| formula | space group | case | functional | remark | theoretical bandgap energy [eV] | measured |
|---|---|---|---|---|---|---|
| orthorhombic GeSi3 | Pmc21 | strained +6.75% in shear between [001] and [100] | DFT-r2SCAN | - | 0.3 | - |
| orthorhombic HfSi2O6 | C222 | strained +1.8% in shear between [100] and [010] | HSE06@PBE | - | 6.8 | - |
| orthorhombic AlGa3PAs3 | Amm2 | uniaxial [010] strain of +1.6% | HSE06@PBE | - | 1.3 | - |
| tetragonal VMgPCl | P4/mmm | at the lattice parameters of MgVPBr | DFT-PBE | - | 0.0 | - |
| TaPbSe2S2 | - | sheet | DFT-PBEsol | - | 0.0 | - |
| tetragonal CoRhFe2 | P4/mmm | strained +3.38% in shear between [100] and [001] | DFT-PBE | - | 0.0 | - |
| cubic SnSrO3 | - | - | HSE06@PBE | - | 2.7 | SnSrO3 (Pnma): band gap = 4.1 eV |
| Pb2HfTiO6 | R3m | - | GW (G0W0@PBE) | doubtful: differences from other cells or methods may come from unequal k-meshes, smearings or other settings | 3.8 | - |